{"compound": "Ba2GaO3Cl", "space_group": "P4/nmm", "system": "on the lattice of Ba2ScO3Cl", "method": "DD-RSH-CAM", "calculated E_g^dir [eV]": 4.572}
{"compound": "MgPdYGe2", "space_group": "I-4m2", "method": "GGA-PBEsol", "density of states N(E) averaged over approximately E_F ± 0.2 eV [states/eV per atom]": 0.210, "G_H [GPa]": 53.76, "polycrystalline Young's modulus (Hill) [GPa]": 136.3, "C11 [GPa]": 151.4, "C12 [GPa]": 68.85, "C13 [GPa]": 67.16}
{"compound": "zincblende MgTe", "system": "uniaxially strained by +1% along [001]", "method": "GGA-PBEsol", "static ε_r": 7.9, "measured": "unstrained MgTe (β, wurtzite, P63mc): static permittivity 6.1"}
{"compound": "MgCa3", "space_group": "P-6m2", "method": "GGA-PBEsol", "ρλ figure of merit for c-axis transport [10⁻¹⁶ Ω m²]": 13.63}
{"compound": "Cu3GaY2O6", "space_group": "C2/m", "method": "MACE-MPA-0 (machine-learned potential)", "volume per atom [A^3/atom]": 14.3}
{"compound": "Al2AgNaS4", "space_group": "I-4", "system": "(001)-plane biaxial strain: -1%", "method": "CHGNet 0.3.0 (machine-learned potential)", "lowest zone-center optical phonon frequency (negative if imaginary) [cm-1]": 44.83}
{"compound": "Ga3W", "space_group": "Pmm2", "method": "GGA-PBEsol", "Poisson's ratio (Voigt–Reuss–Hill average)": 0.339, "polycrystalline longitudinal sound velocity [km s⁻¹]": 4.498, "polycrystalline shear wave velocity [km s⁻¹]": 2.223, "θ_D from elastic constants [K]": 299.3}
{"compound": "CrLiO2", "space_group": "Cmcm", "method": "r²SCAN", "volume per atom [A^3/atom]": 8.9, "measured": "CrLiO2 (R-3m): volume 8.76 Å³/atom (diffraction)"}
{"compound": "ZnInGaGeN4", "space_group": "Pm", "method": "optB88-vdW", "formation energy from the elements [eV/atom]": -0.25}
{"compound": "moncheite (PtTe2)", "system": "(0001)-plane biaxial strain: -1.6%", "method": "SevenNet-0 (machine-learned potential)", "E(ε) − E(0) [meV/atom]": 1.527, "half-trace of the in-plane stress tensor (compression negative) [GPa]": -0.224}
{"compound": "Ag3Mg5", "space_group": "Cmmm", "method": "TM", "density of states N(E) averaged over approximately E_F ± 0.2 eV [states/eV per atom]": 0.283}
{"compound": "WLaN3", "space_group": "P21/m", "system": "constrained to the YWN3 lattice", "method": "GGA-PBEsol", "mean distance to the closest neighbouring atom [Å]": 1.948, "mean bond length between the La site and its 6 nearest neighbours [Å]": 2.418}
{"compound": "NbHfLaO6", "space_group": "P-31c", "system": "(0001)-plane biaxial strain: +1%", "method": "GGA-PBEsol", "remark": "without LO-TO splitting", "ω_max(Γ) [cm-1]": 701}
{"compound": "Ta2AlScO8", "space_group": "Imm2", "method": "r²SCAN", "electron band mass [m_0]": 0.96}
{"compound": "CuNb5", "space_group": "Cmmm", "method": "r2SCAN+rVV10", "density of states N(E) averaged over approximately E_F ± 0.2 eV [states/eV per atom]": 1.018}
{"compound": "CoLa", "space_group": "Cmcm", "method": "r²SCAN", "cell length a [Å]": 4.828, "b [Å]": 8.360, "length of lattice vector c [Å]": 4.611, "volumetric mass density [g/cm3]": 7.061, "mean distance to the closest neighbouring atom [Å]": 2.661, "mean bond length at the La site for 6-fold coordination [Å]": 3.016}
{"compound": "Cu2PbO2", "space_group": "I41/amd", "method": "TM", "volume per atom [A^3/atom]": 14.6, "measured": "Cu2PbO2 (C2/c): volume 15.08 Å³/atom (diffraction)"}
{"compound": "CdPbTe2", "space_group": "R-3m", "method": "GGA-PBEsol", "bulk modulus K [GPa]": 50}
{"compound": "YSr2", "space_group": "R-3m", "method": "HSE06", "formation energy from the elements [eV/atom]": 0.22}
{"compound": "Si7C", "space_group": "Amm2", "system": "under +1.12% shear between [100] and [001]", "method": "LAK", "density of states N(E) averaged over approximately E_F ± 0.2 eV [states/eV per atom]": 0.032}
{"compound": "YLaCa2", "space_group": "P4mm", "method": "HSE06", "C13 [GPa]": 18.55, "C33 [GPa]": 28.80, "C44 [GPa]": 16.50, "Poisson's ratio (Voigt–Reuss–Hill average)": 0.274, "polycrystalline longitudinal sound velocity [km s⁻¹]": 3.448, "polycrystalline shear wave velocity [km s⁻¹]": 1.925}
{"compound": "BaB2GeO6", "space_group": "R-3", "system": "uniaxially strained by +0.75% along [0001]", "method": "r2SCAN+D3(BJ)", "calculated bandgap energy [eV]": 5.02}
{"compound": "TaZr5Si4", "space_group": "P4/m", "method": "PET-OMAD-S (machine-learned potential)", "remark": "without LO-TO splitting", "ω_max(Γ) [cm-1]": 403}
{"compound": "CdCu2GeSSe3", "space_group": "Cm", "system": "at 3 GPa", "method": "r²SCAN", "lowest zone-center optical phonon frequency (negative if imaginary) [cm-1]": 43.93}
{"compound": "Al2NiRu", "space_group": "Cmmm", "method": "vdW-DF2", "remark": "doubtful: it includes the strain energy of another functional's geometry", "formation energy from the elements [eV/atom]": -0.66}
{"compound": "Zn3Mg2", "space_group": "R-3m", "method": "HSE06", "remark": "without LO-TO splitting", "ω_max(Γ) [cm-1]": 235}
{"compound": "Zn3MgO4", "space_group": "P-4m2", "method": "r²SCAN", "calculated bandgap energy [eV]": 1.71, "measured": "Mg0.25Zn0.75O (alloy, wurtzite, P63mc): band gap 3.8 eV (film, 300 K, optical absorption)"}
{"compound": "CdSbCl", "space_group": "P21/m", "method": "rVV10", "lowest zone-center optical phonon frequency (negative if imaginary) [cm-1]": 20.30}
{"compound": "CaBaSi4", "space_group": "P-3m1", "method": "LDA", "volume per atom [A^3/atom]": 21.9}
{"compound": "PdZr8", "space_group": "I4/mmm", "method": "BLYP", "density of states N(E) averaged over approximately E_F ± 0.2 eV [states/eV per atom]": 1.504}
{"compound": "GaKH4", "space_group": "F-43m", "method": "r²SCAN", "remark": "without LO-TO splitting", "ω_max(Γ) [cm-1]": 1885}
{"compound": "RuO2", "space_group": "P42/mnm", "system": "under uniaxial strain of +1.5% in the [100] direction, other dimensions fixed", "method": "CHGNet 0.3.0 (machine-learned potential)", "E(ε) − E(0) [meV/atom]": 1.291, "σ (uniaxial, tension positive) [GPa]": 2.599}